Simulation summary

compound & symmetry & case & theory & remark & volume [Å³/atom] & measured \\
\hline
CsBe4Bi3 & P4/mmm & - & PBEsol & - & 24.2 & - \\
Ta3Ru & P4/mmm & -1.5% biaxial strain in the (001) plane & PBEsol & - & 16.3 & - \\
Sr4Hf3O10 & I4/mmm, #139 & - & r²SCAN & - & 14.4 & - \\
Nb2Co2GeGa & Pmc2_1, #26 & - & MACE-MPA-0 (machine-learned potential) & - & 14.3 & - \\
LiCoSi2O6 & R3, #146 & - & PBEsol & - & 7.9 & - \\
KAlSeTe & P2_1, #4 & - & HSE06 & - & 32.6 & - \\
Co5Cu & P2/m, #10 & (010) in-plane biaxial strain of +3% & MEAM (force field) & - & 11.7 & - \\
HgIn2PbI3Cl & P-1, #2 & P1 ordering, 47% unlike pairs & MACE-MPA-0 (machine-learned potential) & - & 39.6 & - \\
WIrNi4 & F-43m & -1% biaxial strain in the (001) plane & MACE-MPA-0 (machine-learned potential) & - & 11.9 & - \\
Sc2Ti3N4 & P-3m1 & +2% biaxial strain in the (0001) plane & MACE-MPA-0 (machine-learned potential) & - & 11.7 & - \\
WZ InAs & - & +1% uniaxial strain parallel to [0001] & PET-MAD-S 1.6 (machine-learned potential) & - & 28.6 & unstrained InAs (F-43m): volume 27.79 Å³/atom (diffraction) \\
Cd4HgSe2Te3 & R3m, #160 & +1.2% uniaxial strain parallel to [11-20] & PBEsol & - & 32.0 & - \\
Nb5Cu & P4/mmm, #123 & - & r²SCAN & - & 17.0 & - \\
CaAg6Ge2 & P4/mmm, #123 & (001) in-plane biaxial strain of -2% & HSE12s & - & 19.3 & - \\
ScMnC2 & P4/nmm & - & HSE06 & doubtful & 11.3 & - \\
Pb2Sn4ZnCdTe8 & Fmmm, #69 & - & PBEsol & - & 30.0 & - \\
MgV5O12 & C2, #5 & +2% uniaxial strain parallel to [100] & MACE-MPA-0 (machine-learned potential) & - & 14.4 & - \\
Hf2ZrSnS8 & P2/m, #10 & - & r2SCAN+D3(BJ) & - & 22.7 & - \\
Pd8Ag3 & C2/m, #12 & - & EAM (force field) & - & 15.2 & - \\
NiPdSe2 & Pnnm, #58 & - & MACE-MPA-0 (machine-learned potential) & - & 17.5 & - \\
LaYScGaC & Pmmm, #47 & - & PBEsol & - & 22.0 & - \\
Ag2TeCl6 & R3, #146 & R3 ordering, 33% unlike pairs & rev-vdW-DF2 & doubtful: a label or description may not fit the structure that was computed & 26.3 & - \\
B2 CoGa & Pm-3m, #221 & +3.6% uniaxial strain parallel to [001] & r2SCAN-L & - & 11.7 & unstrained CoGa (Pm-3m): volume 11.92 Å³/atom (diffraction) \\
Sn2HgZn2Se5 & R3m, #160 & - & PBEsol & - & 28.0 & - \\